Simulation summary

- fluorite cerium(IV) oxide: HSEsol (remark: of the electrons alone, at long wavelengths) refractive index 2.39, birefringence δ 0.000; vs lab value: refractive index 2.18 (at 550 nm)
- praseodymium scandium oxide in Pnma, no. 62: revPBE+D3 (remark: of the electrons alone, at long wavelengths) refractive index 2.22, birefringence δ 0.0590; vs lab value: PrScO3 (Pnma): refractive index 2.15 (film, at 400 nm, ellipsometry)
- strontium tantalum gallium silicate in P321, no. 150: HSEsol (remark: of the electrons alone, at long wavelengths) refractive index 1.77, birefringence δ 0.0506
- monoclinic double perovskite strontium yttrium niobate: DFT (PBE) (remark: of the electrons alone, at long wavelengths) refractive index 2.14, birefringence δ 0.0117
- chalcopyrite zinc silicon diphosphide: PBE0 (remark: of the electrons alone, at long wavelengths) refractive index 2.95, birefringence δ 0.00546; vs lab value: refractive index 3.06 (at 900 nm, in the basal plane, 300 K), size of the birefringence 0.007 (at 2066 nm, 300 K)
- γ-cuprous iodide in F4̄3m, no. 216, on the r2SCAN+rVV10 structure: r2SCAN+rVV10 with independent particles and HSE06's gap, at 589 nm refractive index 2.42, birefringence δ 0.000; vs lab value: refractive index 2.437 (at 488 nm)
- CsCl-type thallous bromide, on the r2SCAN+D4 structure: r2SCAN meta-GGA (remark: of the electrons alone, at long wavelengths) refractive index 2.34, birefringence δ 0.000; vs lab value: refractive index 2.37
- B1 lithium bromide, on the r2SCAN structure: r2SCAN with independent particles and HSE06's gap, at 589 nm refractive index 1.85, birefringence δ 0.000; vs lab value: refractive index 1.784 (at 589.3 nm)
- α-tin(II) sulfide in Pnma, no. 62, on the r2SCAN+rVV10 structure: r2SCAN+rVV10 with independent particles and G0W0's gap (remark: at long wavelengths) refractive index 3.41, birefringence δ 0.189; vs lab value: SnS (Pnma): refractive index 3.6 (single crystal, doped, infrared reflectivity)
- Bi2O2Se in I4/mmm: r2SCAN0 (remark: of the electrons alone, at long wavelengths) refractive index 3.08, birefringence δ 0.342
- zincospiroffite (Zn₂Te₃O₈): PBE+D3 (remark: of the electrons alone, at long wavelengths) refractive index 2.12, birefringence δ 0.286
- chalcopyrite zinc tin diphosphide, on the r2SCAN+D4 structure: r2SCAN meta-GGA (remark: of the electrons alone, at long wavelengths) refractive index 3.24, birefringence δ 0.00165